{"formula": "Heusler ScAu₂Al", "measured": "electron–phonon coupling constant = 0.77 (by McMillan's formula, inverted McMillan formula from Tc and the Debye temperature)", "xc": "DFT-PBEsol", "remark": "doubtful: two programs disagree under PBEsol", "electron-phonon coupling constant λ": 1.275}
{"formula": "Al1 La3 O1", "sg": "Pm3̄m", "case": "constrained to the La₃SnO lattice", "xc": "DFT-r2SCAN", "electron-phonon coupling constant λ": 0.298, "conduction-electron mean free path at 300 K [nm]": 8.287}
{"formula": "B1 Co1", "sg": "Cmcm", "xc": "DFT-r2SCAN", "electron-phonon coupling constant λ": 0.183, "conduction-electron mean free path at 300 K [nm]": 10.91}
{"formula": "Hf2Ir6C", "sg": "Fm-3m", "xc": "DFT-r2SCAN", "electron-phonon coupling constant λ": 0.285, "conduction-electron mean free path at 300 K [nm]": 7.193}
{"formula": "Co1 Ga3 Y2", "sg": "Cm", "xc": "DFT-r2SCAN", "electron-phonon coupling constant λ": 0.738, "conduction-electron mean free path at 300 K [nm]": 2.902}
{"formula": "Ga1 Mg2 Ru1", "sg": "Imm2", "xc": "DFT-r2SCAN", "electron-phonon coupling constant λ": 0.265, "conduction-electron mean free path at 300 K [nm]": 10.29}
{"formula": "Al1 Mo4 W3", "sg": "Pmmm", "case": "constrained to the Ta₄W₃Al lattice", "xc": "DFT-r2SCAN", "electron-phonon coupling constant λ": 0.667, "conduction-electron mean free path at 300 K [nm]": 3.230}
{"formula": "NiAs-type TiAs", "case": "under +4.5% shear between [112̄0] and [11̄00]", "xc": "DFT-PBEsol", "electron-phonon coupling constant λ": 0.351, "conduction-electron mean free path at 300 K [nm]": 3.643}
{"formula": "TiSi4TaC6", "sg": "P3m1", "case": "+2.4% biaxial strain in the (10-10) plane, other dimensions held", "xc": "DFT-PBEsol", "remark": "doubtful", "electron-phonon coupling constant λ": 0.544, "conduction-electron mean free path at 300 K [nm]": 3.053}
{"formula": "C1 Cd1 Zr3", "sg": "Pm3̄m", "case": "constrained to the Zr₃InC lattice", "xc": "DFT-PBEsol", "electron-phonon coupling constant λ": 0.352, "conduction-electron mean free path at 300 K [nm]": 5.018}
{"formula": "TaZr2TiN4", "sg": "Pmm2", "xc": "DFT-r2SCAN", "electron-phonon coupling constant λ": 0.554, "conduction-electron mean free path at 300 K [nm]": 5.091}
{"formula": "Al1 As1 Ga1 N1", "sg": "P222₁", "case": "ε_biax = -1% in the (010) plane", "xc": "DFT-r2SCAN", "remark": "doubtful", "electron-phonon coupling constant λ": 0.206, "conduction-electron mean free path at 300 K [nm]": 13.21}
{"formula": "C1 N3 Nb2 W2", "sg": "Pmm2", "case": "constrained to the V₂W₂CN₃ lattice", "xc": "DFT-PBEsol", "electron-phonon coupling constant λ": 0.442, "conduction-electron mean free path at 300 K [nm]": 6.927}
{"formula": "MnP-type NiSi", "case": "ε_[001] = -1%, uniaxial", "xc": "DFT-r2SCAN", "electron-phonon coupling constant λ": 0.219, "conduction-electron mean free path at 300 K [nm]": 15.15}
{"formula": "ordered Ba₀.₅Sr₀.₅", "sg": "Fd3̄m", "xc": "DFT-r2SCAN", "remark": "doubtful", "electron-phonon coupling constant λ": 0.376, "conduction-electron mean free path at 300 K [nm]": 12.54}
{"formula": "Hf1 N4 Ta2 Zr1", "sg": "Pmm2", "xc": "DFT-r2SCAN", "electron-phonon coupling constant λ": 0.438, "conduction-electron mean free path at 300 K [nm]": 6.247}
{"formula": "ordered Hf₀.₅Zr₀.₅Pd", "sg": "Pmmm", "case": "constrained to the HfZrAu₂ lattice", "xc": "DFT-PBEsol", "electron-phonon coupling constant λ": 0.845, "conduction-electron mean free path at 300 K [nm]": 3.099}
{"formula": "ReB2-type RuB₂", "sg": "P6₃/mmc", "measured": "RuB2 (Pmmn): electron–phonon coupling constant = 0.45 (polycrystal, by McMillan's formula, McMillan formula)", "xc": "DFT-r2SCAN", "remark": "doubtful: two programs disagree under PBEsol", "electron-phonon coupling constant λ": 0.567}
{"formula": "Ca2 Ir1 N2 Pt1", "sg": "Pmmm", "xc": "DFT-PBEsol", "remark": "doubtful", "electron-phonon coupling constant λ": 0.147, "conduction-electron mean free path at 300 K [nm]": 26.98}
{"formula": "hcp In", "sg": "P63/mmc", "measured": "In (I4/mmm): electron–phonon coupling constant = 0.81", "xc": "DFT-PBEsol", "remark": "doubtful", "electron-phonon coupling constant λ": 1.144}
{"formula": "CrB-type NbB", "xc": "DFT-PBEsol", "electron-phonon coupling constant λ": 0.230, "conduction-electron mean free path at 300 K [nm]": 16.96}
{"formula": "C1 N3 Nb2 Ti2", "sg": "Pm", "xc": "DFT-r2SCAN", "remark": "doubtful", "electron-phonon coupling constant λ": 1.111, "conduction-electron mean free path at 300 K [nm]": 1.500}
{"formula": "Al1 Ba1", "sg": "Imma", "xc": "DFT-PBEsol", "electron-phonon coupling constant λ": 0.536, "conduction-electron mean free path at 300 K [nm]": 4.195}
{"formula": "delafossite PtCoO₂", "case": "under +3% shear between [11̄00] and [112̄0]", "xc": "DFT-r2SCAN", "electron-phonon coupling constant λ": 0.066, "conduction-electron mean free path at 300 K [nm]": 62.56}